Computed values

With r²SCAN, we obtain for the (10-12) surface of PaPt3 [P63/mmc] an E_surf of 1.7 J m-2.
With r²SCAN, we obtain for defect chalcopyrite CdAl2Te4 [I-4] a magnetic moment per atom of 0.0 μB per atom.
With r2SCAN+rVV10, we obtain for CaInP [P4/nmm] a formation energy per atom of -0.9 eV/atom.
Calculations on Ti6ON2 [Pnnm] (spin-orbit: if heavy) with r2SCAN with the coupling to phonons yield an electronic heat capacity coefficient calculated with r2SCAN, after any correction for spin-orbit interaction of 8.75 mJ/(mol K²).
Calculations on the (0 1 -1) face of SrMgMn(PO4)2 [P-1] with r2SCAN+U yield an E_surf of 0.5 J m-2.
Calculations on AlO(OH) [Pmn21] (temperature: 300, grain: 20) with Boltzmann equation in PET-MAD, on a structure that the potential relaxed and DFT didn't yield an orientationally averaged κ_ph at T = 300 K from the BTE with MLIP force constants of 26.06 W/(m·K), a κ_ph at 300 K along the most thermally conductive direction, from the BTE using a machine learning potential (MLP) of 34.19 W/(m·K), a min. principal κ_L (300 K, BTE, MLIP) of 20.80 W/(m·K), a lattice thermal conductivity anisotropy ratio κ_max/κ_min at 300 K (BTE, machine-learned potential) of 1.64, a κ_L,avg (300 K, isotopically pure, BTE, MLIP) of 26.19 W/(m·K) and a mode-averaged relative phonon linewidth ⟨Γ/ω⟩ (MLFF + BTE, 300 K) of 0.74 %. When it is measured, the thermal conductivity is 10.9 W/(m K) (polycrystal, 295 K, time-domain thermoreflectance).
Calculations on Zr4MoC4 [I4/m] with r²SCAN yield a density ρ of 6.85 g cm⁻³, a decomposition energy (negative if stable) of 126 meV atom⁻¹, a cohesive energy per atom of 7.30 eV/atom and a DOS(E_F) of 0.40 per eV per atom.
Calculations on In2SnTe [I-42d] with r²SCAN yield a calculated Kane parameter E_p for the transition across the lowest direct bandgap of 14.28 eV.
With r²SCAN, we obtain for ScInS3 [Cmc2_1] an ε_∞ (r2SCAN) of 5.93.
With r2SCANh, we obtain for ZnBeTe2 [P-4m2] a calculated E_g (direct) of 2.95 eV, a calculated E_g (with SOC) of 2.29 eV, a density ρ of 5.37 g cm⁻³ and a decomposition energy (negative if stable) of 21 meV atom⁻¹.
Calculations on HgGa4P4Se [Cm] with HSE06 yield a cell volume per atom of 22 Å³ per atom.
With r2SCAN, Reuss's bound at 300 K, we obtain for Ho2SeS2 [Immm] a r2SCAN Reuss-averaged bulk modulus at 300 K of 53.8 GPa.